zinc blende silicon carbide was studied in GFN1-xTB (tight binding), where its VRH shear modulus G equals 137.3 GPa, its Young's modulus (Voigt–Reuss–Hill average) equals 336.6 GPa, its elastic stiffness constant C11 equals 330.1 GPa, its elastic stiffness constant C12 equals 141.9 GPa, its elastic stiffness constant C44 equals 176.9 GPa and its polycrystalline Poisson's ratio ν (Hill average) equals 0.226. As measured, SiC (F-43m) has a shear modulus of 186 GPa (β), a Young's modulus of 414 GPa (polycrystal, chemically vapor-deposited), a C11 of 390 GPa (cubic), a C12 of 142 GPa (zinc blende (3C, beta), quoted earlier experiment), a C44 of 256 GPa (cubic) and a Poisson's ratio of 0.19 (β).